Calculated properties

formula, symmetry, method, volume [Å³ per atom], observed
tetragonal RbNaMgTe2, I-4m2, r²SCAN+rVV10, 34.2, -
hexagonal HfTiSbP, P-6m2, DFT (r2SCAN), 19.3, -
monoclinic Rb3AgCu2Cl8, C2/m, r²SCAN+U+rVV10, 27.5, -
tetragonal Ti5MoPd4, P4/mmm, DFT (r2SCAN), 15.7, -
orthorhombic Y3Mg2Au3Sn, Amm2, DFT (r2SCAN), 22.7, -
AgCu3Co4O12, Im-3, r²SCAN+U, 8.9, -
orthorhombic AgAu2In2, Pmmn, DFT (r2SCAN), 21.1, -
NiFe2(PO4)3, R-3c, r²SCAN+U, 11.9, -
Ru2Ir3, P21/m, DFT (r2SCAN), 13.9, -
tetragonal ScCo2Ga, P4/mmm, DFT (r2SCAN), 13.4, -
δ-Ti3Hg, Pm-3m, DFT (r2SCAN), 18.0, volume = 18.07 Å³/atom (diffraction)
monoclinic Y3Cu2Ga4, C2/m, DFT (r2SCAN), 19.5, -
tetragonal PaPd6Cu, P4/mmm, DFT (r2SCAN), 15.8, -
hexagonal W2MoTe4Se2, P-6m2, r²SCAN+rVV10, 24.7, -
LaAu4In5, C2/m, DFT (r2SCAN), 24.8, -
triclinic C11H17ClO2, P-1, r²SCAN+rVV10, 8.3, -
orthorhombic NbBr2Cl2, Immm, r²SCAN+rVV10, 26.6, -
orthorhombic MnZr3S6, Cmc2_1, DFT (r2SCAN), 19.6, -
hexagonal ZrIrGe, P-62m, DFT (r2SCAN), 16.7, -
orthorhombic CuAuAl, Ama2, DFT (r2SCAN), 14.4, -
tetragonal C29H32N4O4, I-4, r²SCAN+rVV10, 9.2, -
K2TlYF6, R3, DFT (r2SCAN), 20.2, -
orthorhombic ScRhSb, Pnma, DFT (r2SCAN), 19.2, -
monoclinic ScTa5C5, C2/m, DFT (r2SCAN), 12.1, -